Simulation summary

We ran PET-OMAD-S (machine-learned potential) on GaAlAsSb (P3m1) (+2% biaxial strain in the (0001) plane, other dimensions held) (remark: without LO-TO splitting) and found that its ω_max(Γ) is 302 cm-1.
We ran DFT-PBE on CrN (P-6m2) (on the lattice of WN) (remark: without LO-TO splitting) and found that its ω_max(Γ) is 315 cm-1. As measured, CrN (Fm-3m) has a highest zone-centre phonon of 403 cm⁻¹ (film, 300 K, far-infrared ellipsometry).
We ran DFT (LDA) on trigonal PbCdI4 (P3m1) (+3.6% (0001) biaxial strain, out-of-plane dimension fixed) (remark: without LO-TO splitting) and found that its ω_max(Γ) is 131 cm-1.
When trigonal PbZnSSe (P3m1) (under uniaxial strain of +1.5% in the [0001] direction) is calculated with rev-vdW-DF2 (remark: without LO-TO splitting), the ω_max(Γ) is 258 cm-1.